Computed values

Crystal, Space group, Method, Shear elastic modulus [GPa], Elastic modulus (E) [GPa], experiment
W2N3 (tungsten nitride), "Cm, monoclinic", r2SCAN, 197, 481, -
SrPtSi, P213, r2SCAN+rVV10, 31, 83, -
orthorhombic LaFeO3, Pnma, r2SCAN, 81, 211, Young's modulus = 213 GPa (ceramic)
M'-YTaO4, "P2/c, monoclinic", r2SCAN+rVV10, 79, 204, "YTaO4 (P2/c): Young's modulus = 182 GPa (film, nanoindentation)"
intermetallic Zr2CoGa8, "P4/mmm, tetragonal", r2SCAN, 52, 136, -
Tb2Ni3B6 (terbium nickel boride), "Cmmm, orthorhombic", r2SCAN, 147, 352, -
intermetallic Hf2Al, "I4/mcm, tetragonal", r2SCAN, 61, 156, -
intermetallic RuRh7, "Fm-3m, cubic", r2SCAN, 170, 426, -
Hf2Ni3P3 (hafnium nickel phosphide), "Pnma, orthorhombic", r2SCAN, 97, 249, -
intermetallic Zr2Al3, "Fdd2, orthorhombic", r2SCAN, 76, 187, -
CuMg2InSe4 (copper magnesium indium selenide), "Cm, monoclinic", r2SCAN, 19, 51, -
intermetallic Pd4Ag3, "Immm, orthorhombic", r2SCAN, 48, 129, -
intermetallic Ca2AuIn, "Fm-3m, cubic", r2SCAN, 20, 52, -
Li2Sn2S3, C2/m, r2SCAN, 20, 48, -
intermetallic Ce2FeRu3, "R-3m, rhombohedral", r2SCAN, 34, 94, -
intermetallic Hf3Nb2Ga3, "P6_3/mcm, hexagonal", r2SCAN, 91, 227, -